monoclinic ordered MgSnSe$_{1.5}$Te$_{0.5}$ (Cm) by MS0 => calculated minimum direct energy gap 0.846 eV
Be4MgSe4Te (Imm2) by DFT-r2SCAN => calculated minimum direct energy gap 2.158 eV
trigonal ordered Al$_{0.125}$In$_{0.75}$Ga$_{0.125}$N (P3m1) by MGGAC => calculated minimum direct energy gap 0.601 eV
monoclinic Li$_3$TaO$_4$ (C2/m), -2% biaxial strain in the (001) plane by DSH => calculated minimum direct energy gap 5.348 eV [experimental value: unstrained Li3TaO4 (alloy, Fm-3m): smallest direct gap = 4.95 eV (diffuse reflectance)]
Mg3S2Se (Immm) by r2SCAN+D3(BJ) => calculated minimum direct energy gap 2.951 eV
hexagonal CsTlY$_2$Se$_4$ (P-6m2) by r2SCANh => calculated minimum direct energy gap 3.237 eV
Pb3GeO6 (R-3), on the lattice of Pb3SnO6 by DFT-HSE06 => calculated minimum direct energy gap 1.498 eV
Li2PtH6 (Fm-3m), +3.6% biaxial strain in the (001) plane by DFT-HSE06 => calculated minimum direct energy gap 5.497 eV
orthorhombic ordered Sc$_{0.5}$In$_{0.5}$N (Pmm2) by DFT-HSE06 => calculated minimum direct energy gap 2.579 eV
RbK2ReO4 (I-4), at 5 GPa by HISS => calculated minimum direct energy gap 4.438 eV
tetragonal SrCu$_2$SiS$_4$ (I-42m), +1.2% biaxial strain in the (001) plane by PBEsol+D3(BJ)+U => calculated minimum direct energy gap 1.549 eV [experimental value: unstrained SrCu2SiS4 (P31): smallest direct gap = 3.4 eV (powder, diffuse reflectance)]
orthorhombic CsBi$_2$F$_7$ (Cmmm) by DD-RSH-CAM => calculated minimum direct energy gap 7.218 eV
pyrite-type SnO2 (Pa-3), +0.75% shear strain between [110] and [001] by DFT-HSE06 => calculated minimum direct energy gap 2.763 eV, ΔE vs. the undeformed cell 0.243 meV per atom, shear stress 0.946 GPa [experimental value: SnO2 (P42/mnm): band gap = 3.7 eV (n-type)]
orthorhombic Sc$_2$GaN$_3$ (Pmmm), on the lattice of Sc2InN3 by DFT-HSE06 => calculated minimum direct energy gap 1.638 eV
orthorhombic RbNa$_2$P (Pmmn) by DFT-r2SCAN => calculated minimum direct energy gap 0.650 eV
hexagonal CaHOBr (P6$_3$mc), on the lattice of SrHOBr by DD-PBE0 => calculated minimum direct energy gap 6.840 eV
cubic RbMgCl$_3$ (Pm-3m), -0.5% biaxial strain in the (110) plane by DFT-HSE06 => calculated minimum direct energy gap 6.046 eV, ΔE vs. the undeformed cell 0.270 meV per atom, half-trace of the in-plane stress tensor (compression negative) -0.344 GPa
orthorhombic Cs$_3$TaS$_2$Se$_2$ (Fmm2), -1% biaxial strain in the (001) plane by DD-r2SCANH => calculated minimum direct energy gap 4.577 eV
AgAu2TeSe3Br (Cm) by DFT (LDA) => calculated minimum direct energy gap 0.483 eV
Sb2SSeTe (P2_1/m, #11) by evGW@r2SCAN => calculated minimum direct energy gap 0.553 eV
monoclinic BaSi$_4$O$_9$ (C2), on the lattice of PbSi4O9 by GW (G0W0 from PBEsol) => calculated minimum direct energy gap 7.018 eV
monoclinic ordered CaS$_{0.8}$Se$_{0.2}$ (C2/m) by DFT-HSE06 => calculated minimum direct energy gap 3.704 eV, directionally averaged hole effective mass (harmonic mean) 0.534 mₑ
tetragonal TiSi$_3$C$_4$ (P-4m2), at 4 GPa by GFN1-xTB (tight binding) => calculated minimum direct energy gap 0.927 eV
In4GaP4As (I-4m2), at 2 GPa by DFT (LDA) => calculated minimum direct energy gap 0.403 eV
ZrPdSn (F-43m), -1% biaxial strain in the (111) plane by DFT-r2SCAN => calculated minimum direct energy gap 1.214 eV
LiNbO3-type ZnSnO$_3$ by DFT-HSE06 => calculated minimum direct energy gap 3.147 eV [experimental value: band gap = 3.4 eV]
zircon-type BiVO$_4$, +1.5% uniaxial strain along [001] by DFT-HSE06 => calculated minimum direct energy gap 3.711 eV
2H delafossite CuAlO$_2$, +0.8% biaxial strain in the (10-10) plane by WC => calculated minimum direct energy gap 2.492 eV
Ge3HfO8 (Cmmm) by r2SCAN-L => calculated minimum direct energy gap 2.107 eV
RbBaSrO6Cl (R3m) by DFT-HSE06 => calculated minimum direct energy gap 2.778 eV
orthorhombic Au$_2$CdSiS$_4$ (Pmn2$_1$), on the lattice of Au2ZnSiS4 by vdW-DF2 => calculated minimum direct energy gap 1.282 eV
monoclinic Cs$_2$Cd$_2$SnTe$_4$ (C2/m), -3% uniaxial strain along [100], other dimensions held by HISS => calculated minimum direct energy gap 2.258 eV